DFT results

| Crystal | Space group | lab value | Method | Remark | Result |
|---|---|---|---|---|---|
| FeRuF$_{6}$ | P2$_{1}$/c | - | r2SCAN+rVV10 | - | largest site-resolved magnetic moment 3.95 μ_B; J$_{s}$ 0.00 T |
| NaFeMo$_{2}$O$_{8}$ | C2/c | - | r2SCAN+U | - | largest site-resolved magnetic moment 4.02 μ_B; J$_{s}$ 0.00 T; lowest energy among non-FM spin configurations, referenced to FM -3 meV per magnetic atom |
| AcFe2P2 | I4/mmm | - | r2SCAN+rVV10 | - | largest site-resolved magnetic moment 2.37 μ_B; J$_{s}$ 0.00 T; absolute DOS spin polarization at E$_{F}$ 0.0 %; lowest energy among non-FM spin configurations, referenced to FM -156 meV per magnetic atom |
| TiCl$_{3}$ | P$\bar{1}$ | - | r2SCAN+U+rVV10 | - | largest site-resolved magnetic moment 0.82 μ_B; J$_{s}$ 0.00 T; lowest energy among non-FM spin configurations, referenced to FM -4 meV per magnetic atom |
| Cs3Mo2F9 | P63/mmc | - | r2SCAN+U | - | largest site-resolved magnetic moment 1.59 μ_B; J$_{s}$ 0.00 T; lowest energy among non-FM spin configurations, referenced to FM -73 meV per magnetic atom |
| MnCrO4 | Cmcm | Mn0.5Cr0.5O2 (alloy, orthorhombically distorted rutile, CaCl2 type, Pnnm): saturation moment per atom = 0.107 μB | DFT-r2SCAN | - | largest site-resolved magnetic moment 3.79 μ_B; J$_{s}$ 0.00 T; lowest energy among non-FM spin configurations, referenced to FM -1 meV per magnetic atom |
| LiVF3 | R3c | - | r2SCAN+U | - | largest site-resolved magnetic moment 2.28 μ_B; J$_{s}$ 0.64 T; lowest energy among non-FM spin configurations, referenced to FM 1 meV per magnetic atom |
| Gd4PtGa12 | Im-3m | - | DFT-r2SCAN | - | largest site-resolved magnetic moment 7.11 μ_B; J$_{s}$ 0.00 T; absolute DOS spin polarization at E$_{F}$ 0.0 %; lowest energy among non-FM spin configurations, referenced to FM -23 meV per magnetic atom |
| Cs$_{3}$CoFeO$_{5}$ | Cmcm | - | r2SCAN+U | - | largest site-resolved magnetic moment 3.58 μ_B; J$_{s}$ 0.00 T; lowest energy among non-FM spin configurations, referenced to FM -369 meV per magnetic atom |
| Mn$_{3}$Rh$_{4}$Sb | I4/mmm | - | DFT-r2SCAN | - | largest site-resolved magnetic moment 3.97 μ_B; J$_{s}$ 1.40 T; absolute DOS spin polarization at E$_{F}$ 71 %; lowest energy among non-FM spin configurations, referenced to FM 24.7 meV per magnetic atom |
| BaNiS$_{2}$ | I2$_{1}$2$_{1}$2$_{1}$ | - | DFT-HSE06 | - | largest site-resolved magnetic moment 1.52 μ_B; J$_{s}$ 0.00 T |
| MnScO$_{3}$ | P2$_{1}$/c | MnScO3 (hexagonal YMnO3 type, P63cm): ordered moment = 4 μB (for Mn, approximate, neutron diffraction) | r2SCAN+U+rVV10 | - | largest site-resolved magnetic moment 3.33 μ_B; J$_{s}$ 0.90 T; lowest energy among non-FM spin configurations, referenced to FM 4 meV per magnetic atom |
| Mn3Os3SiAs2 | P-62m | - | DFT-r2SCAN | - | largest site-resolved magnetic moment 3.87 μ_B; J$_{s}$ 1.18 T; absolute DOS spin polarization at E$_{F}$ 6 %; lowest energy among non-FM spin configurations, referenced to FM 58 meV per magnetic atom |
| CrO2 | R-3m | CrO2 (rutile, P42/mnm): saturation magnetisation = 0.647 T (293 K) | DFT-r2SCAN | the magnetic order is undecided | largest site-resolved magnetic moment 1.84 μ_B; J$_{s}$ 0.71 T; absolute DOS spin polarization at E$_{F}$ 100 %; lowest energy among non-FM spin configurations, referenced to FM 3 meV per magnetic atom |
| CsGdZnSe3 | Cmcm | - | r2SCAN+rVV10 | - | largest site-resolved magnetic moment 6.98 μ_B; J$_{s}$ 0.00 T; lowest energy among non-FM spin configurations, referenced to FM -2 meV per magnetic atom |
| LaNi$_{4}$Mn$_{3}$O$_{12}$ | Im$\bar{3}$ | - | DFT-r2SCAN | the magnetic order is undecided | largest site-resolved magnetic moment 3.27 μ_B; J$_{s}$ 0.48 T; absolute DOS spin polarization at E$_{F}$ 100 %; lowest energy among non-FM spin configurations, referenced to FM -2 meV per magnetic atom |
| NaFeCrO$_{4}$ | Pc | - | r2SCAN+U | - | largest site-resolved magnetic moment 3.89 μ_B; J$_{s}$ 0.00 T; lowest energy among non-FM spin configurations, referenced to FM -19.8 meV per magnetic atom |
| K3FeO3 | C2/m | - | DFT-r2SCAN | - | largest site-resolved magnetic moment 3.51 μ_B; J$_{s}$ 0.00 T; lowest energy among non-FM spin configurations, referenced to FM -93 meV per magnetic atom |
| Na$_{7}$Fe$_{6}$O$_{13}$ | R$\bar{3}$ | - | r2SCAN+U | the magnetic order is undecided | largest site-resolved magnetic moment 3.86 μ_B; J$_{s}$ 0.44 T; lowest energy among non-FM spin configurations, referenced to FM -37 meV per magnetic atom |
| NaCrTi2O6 | Cmmm | - | r2SCAN+U | - | largest site-resolved magnetic moment 2.21 μ_B; J$_{s}$ 0.00 T; lowest energy among non-FM spin configurations, referenced to FM -244 meV per magnetic atom |
| Fe$_{2}$Si$_{2}$O$_{7}$ | C2/m | - | DFT-r2SCAN | - | largest site-resolved magnetic moment 3.91 μ_B; J$_{s}$ 0.00 T; lowest energy among non-FM spin configurations, referenced to FM -59 meV per magnetic atom |
| BaFeAlSe4 | No. 1 | - | r2SCAN+rVV10 | - | largest site-resolved magnetic moment 3.49 μ_B; J$_{s}$ 0.00 T |
| MnFeP | P4/nmm | MnFeP (Pnma): ordered moment = 2.6 μB (for Mn) | DFT-r2SCAN | - | largest site-resolved magnetic moment 3.71 μ_B; J$_{s}$ 0.56 T; absolute DOS spin polarization at E$_{F}$ 20 %; lowest energy among non-FM spin configurations, referenced to FM -108 meV per magnetic atom |
| ZnMn$_{3}$O$_{4}$ | P$\bar{4}$3m | - | r2SCAN+U | - | largest site-resolved magnetic moment 4.02 μ_B; J$_{s}$ 0.00 T; lowest energy among non-FM spin configurations, referenced to FM -131 meV per magnetic atom |
| CoReO4 | Cmmm | - | r2SCAN+U+rVV10 | - | largest site-resolved magnetic moment 2.58 μ_B; J$_{s}$ 0.00 T; lowest energy among non-FM spin configurations, referenced to FM -33 meV per magnetic atom |
| Li$_{3}$Mn$_{2}$Fe$_{3}$O$_{8}$ | P1 | - | DFT-r2SCAN | - | largest site-resolved magnetic moment 3.83 μ_B; J$_{s}$ 0.32 T; lowest energy among non-FM spin configurations, referenced to FM -353.2 meV per magnetic atom |
| Fe$_{3}$O$_{4}$F | P$\bar{1}$ | - | r2SCAN+U | - | largest site-resolved magnetic moment 3.90 μ_B; J$_{s}$ 0.64 T; lowest energy among non-FM spin configurations, referenced to FM -252 meV per magnetic atom |
| Cs2NaTeBr6 | No. 139 | - | r2SCAN+rVV10 | - | largest site-resolved magnetic moment 0.34 μ_B; J$_{s}$ 0.00 T |
| spinel CdFe2O4 | Fd-3m | - | DFT-PBE | - | largest site-resolved magnetic moment 3.62 μ_B; J$_{s}$ 0.00 T; lowest energy among non-FM spin configurations, referenced to FM -169 meV per magnetic atom |
| Co6RhIr | Fm-3m | - | DFT-r2SCAN | - | largest site-resolved magnetic moment 2.13 μ_B; J$_{s}$ 1.69 T; absolute DOS spin polarization at E$_{F}$ 59 %; lowest energy among non-FM spin configurations, referenced to FM 151 meV per magnetic atom |
| Fe$_{4}$TlSb$_{12}$ | Im$\bar{3}$ | - | DFT-r2SCAN | - | largest site-resolved magnetic moment 1.74 μ_B; J$_{s}$ 0.00 T; absolute DOS spin polarization at E$_{F}$ 0.0 %; lowest energy among non-FM spin configurations, referenced to FM -72 meV per magnetic atom |
| LiMgPdSn-type MnCoNiAl | - | MnCoNiAl (alloy, Pm-3m): saturation moment per atom = 1.225 μB (magnetometry) | DFT-r2SCAN | - | largest site-resolved magnetic moment 3.34 μ_B; J$_{s}$ 1.24 T; absolute DOS spin polarization at E$_{F}$ 100 %; lowest energy among non-FM spin configurations, referenced to FM 149 meV per magnetic atom |